1. Fe$_3$B in Pnma, biaxially strained by +1% in the (010) plane: HSE near-Fermi-level density of states (DOS, window half-width ≈ 0.4 eV) 0.265 states/eV per atom, DOS spin polarization near E$_F$ -25.85 %, highest spin magnetic moment among all atomic sites 2.947 Bohr magnetons
2. Ni$_2$Co$_5$Cu in Cmmm: PET-OMat-S (machine-learned potential) K$_0$ 186 GPa
3. Au$_5$Zn in P$\bar{6}$2m, -1.5% [0001] uniaxial strain: PET-OMat-S (machine-learned potential) mean atomic volume 17.5 Å3/atom
4. Cs$_2$ScI$_5$ in P4/mmm, +1.5% [001] uniaxial strain: MS-PBEl mean atomic volume 56.8 Å3/atom
5. Mn2CoSi in F-43m: PBEsol+SOC (remark: doubtful) magnetic moment per atom 0.75 μB per atom
6. KAgHgS2 in C2/m, -1.5% biaxial strain in the (010) plane: GGA-PBEsol electron band mass 0.15 m_e
7. t-LaVO$_4$, biaxially strained by +0.75% in the (001) plane: r²SCAN mean atomic volume 15.4 Å3/atom [experiment: unstrained LaVO4 (P21/c): volume = 13.90 Å³/atom (293 K, diffraction)]
8. TiZr$_2$S$_5$Se in Cm, (001)-plane biaxial strain: -2.25%, cell clamped out of plane: PBE0 calculated band-gap energy 1.62 eV
9. Sn$_5$Se$_7$ in C2/m: GGA-PBEsol mean atomic volume 26.0 Å3/atom
10. MgGa2GeN4 in Amm2: MACE-MPA-0+D3(BJ) (machine-learned potential) relative energy vs. I$\bar{4}$2m ordering 105.7 meV atom⁻¹
11. CdZrO$_3$ in Pnma, at 5 GPa: PET-OMAD-S (machine-learned potential) mean atomic volume 12.2 Å3/atom
12. ScHfP in P4/nmm: PET-OMAD-S (machine-learned potential) enthalpy of formation -1.04 eV per atom
13. TeSe$_3$O in P1, +4.5% [010] uniaxial strain: GGA-PBEsol longest O bond length in the first coordination shell 2.132 Å, average transverse strain -0.582 %
14. CI4 in I-42m: GW (G0W0@HSE06) calculated band-gap energy 3.46 eV
15. Ni$_6$Al$_5$Si in Cmmm: MS-B86bl near-Fermi-level density of states (DOS, window half-width ≈ 0.4 eV) 0.379 states/eV per atom
16. Nb$_3$CN$_2$ in Immm, +1.5% shear deformation between [010] and [001]: r²SCAN average distance from each atom to its closest neighbor 2.172 Å, shortest center-to-vertex distance in the N coordination polyhedron 2.211 Å, longest N bond length in the first coordination shell 2.286 Å
17. Zr$_2$Ti$_2$Ru$_3$N$_7$ in R3m, biaxially strained by -1% in the (0001) plane: HSE near-Fermi-level density of states (DOS, window half-width ≈ 0.4 eV) 0.132 states/eV per atom, strain-induced change in total energy 4.244 meV atom⁻¹, average in-plane stress (σ$_{xx}$ + σ$_{yy}$)/2 (tensile > 0) -6.564 GPa
18. HfSiC$_2$ in P3m1: revTPSS (remark: doubtful: it includes the strain energy of another functional's geometry) enthalpy of formation -0.14 eV per atom
19. Hf2NiCu3AlGa in P3m1, +2.25% biaxial strain in the (0001) plane: OFR2 near-Fermi-level density of states (DOS, window half-width ≈ 0.4 eV) 0.416 states/eV per atom
20. GeBi$_2$S$_2$Te$_2$ in Pmm2: optB88-vdW enthalpy of formation -0.17 eV per atom
21. Li$_3$PSSe$_3$ in Cm: GGA-PBEsol K$_0$ 30 GPa
22. MnFe in Cmmm: MEAM (force field) mean atomic volume 12.1 Å3/atom
23. Au$_3$Cu in P6$_3$/mmc: rMS-RPBEl mean atomic volume 15.8 Å3/atom [experiment: Au3Cu (Pm-3m): volume = 15.58 Å³/atom (diffraction)]
24. MnIr3O8 in R-3m, +1% uniaxial strain along [11-20]: rev-vdW-DF2 mean atomic volume 11.7 Å3/atom